Calculated properties

tantalum(V) oxide (I4/mmm, tetragonal) by DFT-LDA -> calculated min. direct gap 1.484 eV; vs measured: Ta2O5 (Amm2): band gap = 4.0 eV (powder, diffuse reflectance)
MnReS4 (P-1, triclinic), -2.25% [001] uniaxial strain by DFT-LDA -> calculated min. direct gap 0.704 eV
hafnium zirconate (I-4m2, tetragonal) by r2SCAN meta-GGA -> calculated min. direct gap 4.847 eV
Mg2Zn3O5 (R3m, rhombohedral), at a pressure of 8 GPa by DFT (PBE) -> calculated min. direct gap 1.421 eV; vs measured: Zn0.6Mg0.4O (alloy, wurtzite, P63mc): optical gap = 4.35 eV (film, 298 K, direct-gap plot, excitonic edge, barrier layer, optical transmittance)
Cd4HgS5 (Imm2, orthorhombic), +3% biaxial strain parallel to (001) by HSE06+D3(BJ) -> calculated min. direct gap 1.613 eV
strontium aluminum niobate (P4/mmm, tetragonal), +1.5% [100] uniaxial strain by HSE06@PBE -> calculated min. direct gap 3.026 eV
MgGe2ZnO4 (P3m1) by PBE0@PBE -> calculated min. direct gap 2.423 eV
stannite Cu2HgGeS4, (001) in-plane biaxial strain of +2.25%, no out-of-plane cell relaxation by r2SCAN meta-GGA (remark: doubtful: the gap is so narrow that the bands may be crossed or inverted) -> calculated min. direct gap 0.117 eV; vs measured: unstrained Cu2HgGeS4 (high-temperature orthorhombic, Pmn21): band gap = 1.6 eV
SrCaZr2O6 (P4/mmm, tetragonal) by PBE+U -> calculated min. direct gap 3.647 eV
AgAlMo2O8 (P2), -4.5% biaxial strain in the (001) plane by HSE06@PBE -> calculated min. direct gap 2.253 eV
MgCd2SeTe2 (P3m1, trigonal), -2.4% [1-100] uniaxial strain by GLLB-SC -> calculated min. direct gap 1.815 eV
Cd2HgF6 (P-3m1, trigonal) by GW (G₀W₀@PBE) -> calculated min. direct gap 3.999 eV
8H-zinc(II) sulfide (P6_3mc, hexagonal) by HSE06 hybrid DFT -> calculated min. direct gap 3.496 eV; vs measured: band gap = 3.83 eV (8H)
β-Si3N4 (P63/m), +2.4% uniaxial strain along [1-100], other dimensions held by DFT (PBEsol) -> calculated min. direct gap 4.402 eV; vs measured: unstrained Si3N4 (c (cubic), Fd-3m): band gap = 4.8 eV
CaCdZn2O4 (Amm2, orthorhombic), +1.5% biaxial strain parallel to (010) by DFT (PBEsol) -> calculated min. direct gap 0.733 eV
BaPbTi2O6 (P4/mmm, tetragonal) by r2SCAN meta-GGA -> calculated min. direct gap 2.298 eV